Formula & Symmetry & System & Functional & Result & measured \\
\hline
HgMg4Se4Te & Imm2 & - & hybrid DFT (HSE06) & volume 28.3 Å³/atom & - \\
monoclinic Sr$_{5}$CaAg$_{4}$Zn$_{2}$ & C2/m & at 8 GPa & DFT-LDA & computed band gap 0.00 eV & - \\
monoclinic Ag$_{2}$HgSiSe$_{3}$Te & Cm & +0.75% biaxial strain in the (001) plane & PET-OMat-S (machine-learned potential) & volume 28.2 Å³/atom & - \\
hexagonal TiGe$_{2}$C$_{3}$ & P6$_{3}$mc & - & GLLB-SC & electron effective mass 0.68 m_e & - \\
cubic ZrRuFeSn & F-43m & +1.6% uniaxial strain along [110] & DFT-LDA & volume 15.4 Å³/atom & - \\
rhombohedral Ag$_{2}$TeCl$_{6}$ & R-3 & - & rVV10 & volume 25.6 Å³/atom & - \\
cubic Ba2BiTaO6 & Fm-3m & - & TASK & computed band gap 3.65 eV & Ba2BiTaO6 (R-3): band gap = 3.2 eV (film, 40 nm, optical absorption) \\
tetragonal VNbO$_{5}$ & P4/nmm & - & DFT (r2SCAN) & hole mass (harmonic mean over directions) 2.756 m_e & - \\